Simulation summary

At the MACE-MPA-0 (machine-learned potential) level, rock-salt NaCl (Fm-3m) shows a G_Hill of 13.94 GPa, an E_VRH of 34.17 GPa, a C11 of 42.82 GPa, a C12 of 9.70 GPa, a C44 of 12.42 GPa and a Hill-averaged Poisson ratio of 0.226. Measurements on it find a shear modulus of 14.69 GPa (polycrystal, 298 K, compacted fine pure powder), a Young's modulus of 40 GPa (rock salt), a C11 of 57.3 GPa (at 4.2 K, on a single crystal), a C12 of 12.4 GPa (rock-salt, single crystal, 298 K), a C44 of 12.6 GPa (rocksalt, single crystal, adiabatic) and a Poisson's ratio of 0.25 (rock salt).
According to Stillinger-Weber (force field), Zn4TeSe3 (P-43m) has a G_Hill of 32.85 GPa, an E_VRH of 85.56 GPa, a highest zone-center phonon frequency of the computed cell of 323.5 cm⁻¹, a mixing enthalpy with respect to F-43m ZnTe and F-43m ZnSe of 17.43 meV/atom, a Hill-averaged Poisson ratio of 0.302 and a longitudinal wave velocity of the polycrystalline aggregate of 4.657 km s⁻¹.
According to MACE-MPA-0 (machine-learned potential), YGaO3 (R32) has a G_Hill of 58.67 GPa, an E_VRH of 156.6 GPa, a C11 of 257.8 GPa, a C12 of 128.4 GPa, a C13 of 112.2 GPa and a C33 of 211.8 GPa.
According to PET-OMat-S (machine-learned potential), Mg2SiGeN4 (Pc) has a G_Hill of 94.59 GPa, an E_VRH of 236.2 GPa, a highest zone-center phonon frequency of the computed cell of 853.2 cm⁻¹, a mixing enthalpy with respect to Pna21 MgGeN2 and Pna21 MgSiN2 of 2.953 meV/atom, a Hill-averaged Poisson ratio of 0.248 and a longitudinal wave velocity of the polycrystalline aggregate of 8.715 km s⁻¹.
At the MACE-MPA-0 (machine-learned potential) level, Sc2Ga3AlN6 (Cm) shows a G_Hill of 51.71 GPa, an E_VRH of 137.9 GPa and a highest zone-center phonon frequency of the computed cell of 684.4 cm⁻¹.
At the PET-OMat-S (machine-learned potential) level, TaNbAsP (Imm2) shows a G_Hill of 100.1 GPa and an E_VRH of 253.8 GPa.
At the LDA level, cubic CsHgCl3 (Pm-3m) (remark: doubtful) shows a G_Hill of 15.06 GPa, an E_VRH of 40.33 GPa, a C11 of 72.97 GPa, a C12 of 26.13 GPa, a C44 of 11.12 GPa and a Hill-averaged Poisson ratio of 0.339.
According to SevenNet-0 (machine-learned potential), YSc2N3 (P-3m1) has a G_Hill of 102.7 GPa, an E_VRH of 261.2 GPa, a C11 of 326.2 GPa, a C12 of 127.3 GPa, a C13 of 119.5 GPa and a C33 of 328.4 GPa.